Computed values

We ran PET-MAD-S 1.6 (machine-learned potential) on TaNbRu2 (P4/mmm) (remark: doubtful: it relaxed to a cell whose proportions differ from the given one's by over 8%; without LO-TO splitting) and found that its highest-frequency Γ mode without LO–TO splitting is 218 cm^-1.

When Li2GeMoS6 (R-3) is calculated with LAK, the electronic density of states near the Fermi level (within about 0.2 eV) is 0.118 states/eV per atom.

We ran HSE06@PBE on rutile GeO2 (P4_2/mnm) ((001)-plane biaxial strain: -1%) and found that its calculated energy gap is 3.05 eV. When unstrained GeO2 (rutile, P42/mnm) is measured, the band gap is 4.68 eV (10 K, optical absorption).

We ran GGA-PBEsol on MnPtNi6 (Fm-3m) (-0.75% uniaxial strain along [001]) and found that its magnetization M is 0.91 μ_B/atom.

We ran PET-MAD-S 1.6 (machine-learned potential) on Cd2ZnTe3 (Cm) and found that its shear modulus (VRH average) is 15.65 GPa, its E_VRH is 41.57 GPa, its ν (Hill average) is 0.328, its longitudinal sound velocity v_l (polycrystalline) is 3.286 km/s, its shear sound speed (polycrystalline) is 1.661 km/s and its θ_D from elastic constants is 173.1 K.

We ran GGA-PBEsol on RbKMg2F6 (P4/mmm) ((001)-plane biaxial strain: -1.6%) and found that its calculated energy gap is 7.30 eV.

We ran GGA-PBEsol on cubic BaTiO3 (Pm-3m) and found that its calculated energy gap is 1.69 eV. In the lab, it shows a band gap of 3.41 eV (thermal gap from high-temperature equilibrium conductivity (above 600 C), conductivity minimum vs PO2).

When In4PAs2Sb (P3m1) is calculated with GGA-PBEsol, the atomic volume is 29.0 A^3/atom.

We ran HSE06@PBE on Na2TaNbO6 (Pmm2) (at 12 GPa) and found that its calculated E_g^dir is 4.139 eV.

When rhombohedral Al4C3 (R-3m) (+3% biaxial strain in the (0001) plane) is calculated with GW (G0W0@PBEsol), the calculated E_g^dir is 2.726 eV.

We ran DFT-LDA on W2S3Se (Pmc2_1) and found that its calculated energy gap is 0.79 eV.

We ran r2SCAN meta-GGA on LaIrSi3 (I4mm) and found that its atomic volume is 18.1 A^3/atom. When it is measured, the volume is 17.99 Å³/atom (diffraction).

We ran optB88-vdW on SnTiO2Se (Pmm2) (remark: doubtful: it relaxed to a cell whose proportions differ from the given one's by over 8%) and found that its atomic volume is 18.4 A^3/atom.

We ran r2SCAN meta-GGA on NbW2Mo3C6 (P3m1) and found that its unit cell dimension a is 2.935 Å, its cell length c is 17.04 Å, its ρ_calc is 10.72 g/cm^3 and its average distance from each atom to its closest neighbor is 2.195 Å.

When Al2TaNbO8 (Cm) is calculated with GGA-PBE (remark: doubtful: it includes the strain energy of another functional's geometry), the heat of formation is -2.91 eV atom⁻¹.

When Cu2O (Pn-3m) (at 6 GPa) is calculated with PBEsol+D3(BJ), the atomic volume is 12.0 A^3/atom. Experimentally, Cu2O (Pn-3m) at ambient pressure has a volume of 12.97 Å³/atom (diffraction).

When TiSiC2 (P63mc) is calculated with GGA-PBE, the heat of formation is -0.15 eV atom⁻¹.

We ran r2SCAN meta-GGA on SiC (P63/mmc) (on the lattice of GeC) and found that its electron effective mass is 0.17 m0. When unstrained SiC (6H, P63mc) is measured, the electron mass is 0.61 m_e.

We ran GGA-PBEsol on C15 NaAu2 and found that its atomic volume is 20.1 A^3/atom. Measurements on it find a volume of 20.16 Å³/atom (diffraction).

We ran rigid-ion Morse (force field) on ScZnAlO4 (R3m) ((0001)-plane biaxial strain: -1%) and found that its E_strain is 2.039 meV atom⁻¹ and its average in-plane normal stress (+ tensile, − compressive) is -3.144 GPa.

We ran r2SCAN meta-GGA on NbAs (I4_1md) (keeping the NbP lattice) and found that its shear modulus (VRH average) is 113.1 GPa, its E_VRH is 296.0 GPa, its C11 is 403.0 GPa, its C12 is 229.8 GPa, its C13 is 192.0 GPa and its C33 is 316.0 GPa.

When cotunnite (PbCl2) ((010)-plane biaxial strain: +1.5%) is calculated with DFT-LDA (remark: doubtful), the electron effective mass is 0.87 m0.

We ran GFN1-xTB (tight binding) on Si4GeSn3 (P2) (ε_[010] = +1%, uniaxial) and found that its atomic volume is 24.9 A^3/atom.

When Sc4Te3 (R-3m) is calculated with GGA-PBEsol, the heat of formation is -0.93 eV atom⁻¹.